rev-vdW-DF2 run on inverse perovskite Ca₃SnO, -1.5% uniaxial strain along [111] finished: strain energy = 1.934 meV per atom, longitudinal stress in uniaxial tension (+) or compression (−) = -1.860 GPa
SevenNet-l3i5 (machine-learned potential) run on Ta₄Mo [R3̄m], +2.25% uniaxial strain along [11-20] (remark: without LO-TO splitting) finished: highest-frequency Γ mode without LO–TO splitting = 171 1/cm
GGA-PBEsol run on SrPbWO₆ [P312] (remark: without LO-TO splitting) finished: highest-frequency Γ mode without LO–TO splitting = 751 1/cm
GGA-PBEsol run on FeAlH₆ [R3̄] finished: magnetization M = 0.12 μB/atom
PET-OMat-S (machine-learned potential) run on zinc-blende SrO [F4̄3m] finished: orientation-averaged phonon thermal conductivity at 300 K = 27.04 W/m·K, average κ_L at 300 K (isotopically pure) = 27.27 W/m·K; vs measured: SrO (Fm-3m): thermal conductivity = 10 W/(m K) (ceramic, 298 K)
HSE run on CaHgI₂ [R3̄m] finished: computed smallest valence-to-conduction band gap at the same k-point = 4.112 eV
LDA run on Cd₄SnSb [P4/mmm] finished: ΔH_f = 0.11 eV per atom
B3LYP run on Ti₂Hf₅C₇ [R3m] (remark: without LO-TO splitting) finished: highest-frequency Γ mode without LO–TO splitting = 757 1/cm
GGA-PBEsol run on ordered Mg₀.₂Zn₀.₈Se₀.₆Te₀.₄ [Cm] (remark: doubtful) finished: average high-frequency dielectric constant = 7.469, long-wavelength refractive index n_∞ averaged over polarisation directions = 2.733
AM05 run on ordered Cs₀.₅K₀.₅InO [Cm] finished: computed band gap E_g = 0.74 eV
HSE run on Pd₂Tl₃ [P3̄m1], -1.6% biaxial strain in the (10-10) plane finished: computed band gap E_g = 0.00 eV
HSE06+BSE run on scheelite-type SrMoO₄ [I4₁/a], +0.75% biaxial strain in the (001) plane finished: binding energy E_b of the lowest-energy direct exciton = 1.763 eV, lowest bright exciton energy = 3.832 eV, refractive index at λ = 589 nm from the Bethe–Salpeter equation = 2.018; vs measured: unstrained SrMoO4 (I41/a): refractive index = 1.91 (at 589 nm)
r²SCAN+rVV10 run on In₂Ag₂SnSb [P4mm] finished: ΔH_f = 0.05 eV per atom
CHGNet 0.3.0 (machine-learned potential) run on LiSrP [P-6m2], +1.2% biaxial strain in the (11-20) plane finished: average volume per atom = 23.2 Å³ per atom
HSE run on ordered Cd₀.₅Zn₀.₅S₀.₇₅Te₀.₂₅ [R3m] finished: computed smallest valence-to-conduction band gap at the same k-point = 0.518 eV
r²SCAN run on LiIrSe₂ [R3̄m], +3% biaxial strain in the (11-20) plane, other dimensions held finished: strain energy = 14.14 meV per atom, avg. in-plane stress (+ = tension) = 3.807 GPa
HSE run on CaScCu2Si2 [P-3m1] finished: C33 = 92.85 GPa, C44 = 41.63 GPa, polycrystalline Poisson's ratio ν (Hill average) = 0.233, polycrystalline longitudinal sound velocity = 5.958 km/s, v_t (polycrystal) = 3.514 km/s, θ_D from elastic constants = 443.6 K
GGA-PBEsol run on Rh₃NiAl₄ [P4/mmm] finished: computed band gap E_g = 0.00 eV
MACE-MPA-0 (machine-learned potential) run on ordered CsAgSe₀.₅Te₀.₅ [P6̄m2], on the lattice of Rb2Ag2SeTe (remark: without LO-TO splitting) finished: highest-frequency Γ mode without LO–TO splitting = 159 1/cm
r²SCAN run on Ti5Mo3 [Im-3m] finished: electronic DOS in a window of about ±0.2 eV centered on the Fermi energy = 1.538 states/eV per atom
HSE run on Sc₃FeRh₂ [P4/mmm] finished: magnetization M = 0.22 μB/atom
Stillinger-Weber (force field) run on CdZn3S3Se [R3m] finished: average volume per atom = 21.8 Å³ per atom
GGA-PBEsol run on CsRb2LuI6 [R3] (remark: without LO-TO splitting) finished: highest-frequency Γ mode without LO–TO splitting = 126 1/cm
r²SCAN run on SrLa₂Te₂F₄ [I4/mmm] (remark: without LO-TO splitting) finished: highest-frequency Γ mode without LO–TO splitting = 359 1/cm
r²SCAN run on TaAu₅ [P4/mmm] finished: crystal density = 18.46 g cm⁻³, mean nearest-neighbor separation = 2.876 Å, unit-cell edge length a = 2.947 Å, unit-cell parameter c = 12.08 Å, mean distance between the gold site and the 12 closest atoms = 2.920 Å
MS-B86bl run on Sc₃In₃GaN₇ [R3m] (remark: doubtful: it includes the strain energy of another functional's geometry) finished: ΔH_f = -0.57 eV per atom
TPSS run on CaMg₃Rh₄N₄ [I4̄2m] (remark: doubtful: it includes the strain energy of another functional's geometry) finished: ΔH_f = -0.26 eV per atom
PET-MAD-S 1.6 (machine-learned potential) run on NbAu₂ [P6/mmm] finished: average volume per atom = 17.3 Å³ per atom; vs measured: volume = 16.89 Å³/atom (diffraction)
HSE run on Ag₃In₃Te₅Se [Cm] finished: ΔH_f = -0.28 eV per atom
GGA-PBEsol run on ordered HgS₀.₄Se₀.₆ [I4̄m2] finished: lowest zone-centre optic mode frequency (negative when imaginary) = 18.02 1/cm, orientation-averaged phonon thermal conductivity at 300 K = 0.885 W/m·K, 300 K lattice thermal conductivity (LTC) transverse to the c axis = 0.934 W/m·K, average κ_L at 300 K (isotopically pure) = 0.888 W/m·K
HSE run on Cu₂ZnPbSe₄ [I4̄], at 6 GPa finished: average volume per atom = 22.1 Å³ per atom
GGA-PBEsol run on InAl₃AsBi₃ [Amm2] finished: bulk modulus = 46 GPa